DFT results

Compound  Space group  Case  measured  Method  Remark  Result
Al₂CoIr  I4/mmm  with the lattice vectors of CoNiAl₂  -  r2SCAN meta-GGA  -  density of states within about 0.2 eV of the Fermi energy 0.342 states/eV per atom
AuPd₅  P4/mmm  -  -  HSE06 hybrid DFT  -  density of states within about 0.2 eV of the Fermi energy 0.966 states/eV per atom; isotropic shear modulus μ (Hill approximation) 33.34 GPa; VRH Young's modulus 93.87 GPa; C11 248.0 GPa; C12 98.85 GPa; C13 162.8 GPa
Ba2IrPdO6  Fm-3m  -  -  r2SCAN meta-GGA  doubtful: the cells may be in different spin or electronic states, so their differences needn't come from the stated change  density of states within about 0.2 eV of the Fermi energy 1.304 states/eV per atom
Cs2CrF2I4  I4/mmm  -  -  r2SCAN meta-GGA  -  density of states within about 0.2 eV of the Fermi energy 1.022 states/eV per atom; spin polarisation in the vicinity of the Fermi level 64.73 %; highest spin moment of any atom 2.867 μB
BrI₅Ti₂  Amm2  biaxially strained by +2% in the (001) plane  -  DFT-LDA  -  density of states within about 0.2 eV of the Fermi energy 1.070 states/eV per atom; E_strain 5.184 meV/atom; average in-plane stress (σ_xx + σ_yy)/2 (tensile > 0) 1.078 GPa
CdNi₅  P6̄2m  -  -  WC  -  density of states within about 0.2 eV of the Fermi energy 1.481 states/eV per atom; spin polarisation in the vicinity of the Fermi level -68.91 %; highest spin moment of any atom 0.527 μB
γ′-trinickel aluminide  -  ε_[111] = +1.6%, uniaxial  unstrained Ni3Al (cubic Cu3Au type (L1_2), Pm-3m): ordered moment 0.075 μB (for Ni, magnetisation)  GGA-PBEsol  -  density of states within about 0.2 eV of the Fermi energy 0.903 states/eV per atom; mean Fermi velocity ⟨v_F⟩ 2.363 10⁵ m/s; spin polarisation in the vicinity of the Fermi level -38.46 %; highest spin moment of any atom 0.255 μB; E_strain 2.995 meV/atom; uniaxial normal stress (compression negative) 5.436 GPa
N₅Ti₃VW  R3m  -  -  HSEsol  -  density of states within about 0.2 eV of the Fermi energy 0.340 states/eV per atom
AlTa₅W₄  P4/mmm  -  -  r2SCAN meta-GGA  -  density of states within about 0.2 eV of the Fermi energy 0.487 states/eV per atom; isotropic shear modulus μ (Hill approximation) 82.90 GPa; VRH Young's modulus 222.4 GPa; C11 348.6 GPa; C12 188.9 GPa; C13 163.8 GPa
Au₅Co  Cmmm  with the lattice vectors of CoPt₅  -  WC  -  density of states within about 0.2 eV of the Fermi energy 0.914 states/eV per atom; spin polarisation in the vicinity of the Fermi level -69.14 %; highest spin moment of any atom 1.542 μB
VRh  P4/mmm  at 6 GPa  -  SCAN  -  density of states within about 0.2 eV of the Fermi energy 0.990 states/eV per atom; mean Fermi velocity ⟨v_F⟩ 4.670 10⁵ m/s
Sc4AsSe3  I4/mmm  -  -  r2SCAN meta-GGA  -  density of states within about 0.2 eV of the Fermi energy 0.485 states/eV per atom; isotropic shear modulus μ (Hill approximation) 51.14 GPa; VRH Young's modulus 128.3 GPa; C11 208.2 GPa; C12 31.81 GPa; C13 31.27 GPa